First-principles data

Within GGA-PBEsol, Nb3Co4Ge4 (Immm) is found to have a volume of 13.6 Å³ per atom.

W2RuNi (I4/mmm) was studied in r²SCAN+rVV10, where its volume equals 13.8 Å³ per atom.

Within GGA-PBEsol, orthorhombic Rb₄K₈SbAsBi₂ (#44) is found to have a volume of 44.1 Å³ per atom.

monoclinic SnSi₂Ge₃ (#12) was studied in r²SCAN, where its volume equals 23.7 Å³ per atom.

monoclinic CoPTe (#14) was studied in r²SCAN+rVV10, where its volume equals 16.9 Å³ per atom.

tetragonal Ag₅Ga₄ (#139) was studied in GGA-PBEsol, where its volume equals 16.9 Å³ per atom.

hexagonal HfTiSn (#194) was studied in PET-OMAD-S (machine-learned potential), where its volume equals 19.6 Å³ per atom.

Within PET-MAD-S 1.6 (machine-learned potential), orthorhombic CSi₃ (#67) is found to have a volume of 16.5 Å³ per atom.

Co3Ni2AgAl15 (Cm) was studied in MACE-MPA-0 (machine-learned potential), where its volume equals 14.5 Å³ per atom.

Within r²SCAN, orthorhombic Cs₄Ca₂Cl₄IBr₃ (#38) is found to have a volume of 38.8 Å³ per atom.

tetragonal RbNa₂TaSe₄ (#121) was studied in GGA-PBEsol, where its volume equals 31.0 Å³ per atom.

Ag2GeSSe2 (Cmc21) was studied in r²SCAN+D3(BJ)-ATM, where its volume equals 24.0 Å³ per atom.

hexagonal SrLa₂Ag₆ (#191) was studied in PET-OMAD-S (machine-learned potential) (remark: doubtful: it relaxed to a cell whose proportions differ from the given one's by over 8%), where its volume equals 23.8 Å³ per atom.

cubic AgAu₃Sn₄Sb₄ (#215) was studied in HSE, where its volume equals 26.2 Å³ per atom.

Within SevenNet-0 (machine-learned potential), cubic NiSbTe (#198) is found to have a volume of 21.5 Å³ per atom.

trigonal PdNiAuIn₂ (#156) was studied in GGA-PBEsol, where its volume equals 17.7 Å³ per atom.

Pb5SSe4 (Immm) was studied in GFN1-xTB (tight binding), where its volume equals 25.4 Å³ per atom.

Within GGA-PBEsol, tetragonal Sc₅Au₄In (#123) is found to have a volume of 19.5 Å³ per atom.

Ti3Ta (Imm2) was studied in PET-OMAD-S (machine-learned potential) (remark: doubtful: it relaxed to a cell whose proportions differ from the given one's by over 8%), where its volume equals 17.0 Å³ per atom.

tetragonal NaAlSe₂ (#140) was studied in r²SCAN+D3(BJ)-ATM, where its volume equals 22.6 Å³ per atom. In the lab, NaAlSe2 (C2/c) shows a volume of 24.88 Å³/atom (diffraction).

triclinic AgZnAlSe₃ (#1) was studied in GGA-PBEsol, where its volume equals 23.5 Å³ per atom.

YSc4GaN6 (P3m1) was studied in r²SCAN, where its volume equals 11.6 Å³ per atom.

Within vdW-DF-cx, trigonal InGaSe₂ (#156) is found to have a volume of 27.8 Å³ per atom.

TiFe2Si (Fm-3m) was studied in r²SCAN+rVV10, where its volume equals 11.2 Å³ per atom.

Within MEAM (force field), trigonal Fe₂Mn (#164) is found to have a volume of 11.9 Å³ per atom.

Within GGA-PBEsol, monoclinic Mg₆CrWN₈ (#8) is found to have a volume of 11.9 Å³ per atom.

rhombohedral CdI₂ (cadmium iodide) (#166) was studied in PET-OMat-S+D3(BJ) (machine-learned potential), where its volume equals 35.7 Å³ per atom. In experiments on it, the volume is 35.47 Å³/atom (diffraction).

tetragonal MgCd₄S₃Te₂ (#119) was studied in r²SCAN+D3(BJ)-ATM, where its volume equals 28.3 Å³ per atom.

orthorhombic Ga₃AlP₂As₂ (#42) was studied in r²SCAN, where its volume equals 21.5 Å³ per atom.

Mo2As2P (Imm2) was studied in r²SCAN+D3(BJ)-ATM, where its volume equals 16.9 Å³ per atom.

tetragonal Y₅Sc₄In₄ (#87) was studied in GGA-PBEsol, where its volume equals 26.2 Å³ per atom.

Ti3S4Te2 (C2/m) was studied in optB88-vdW, where its volume equals 23.2 Å³ per atom.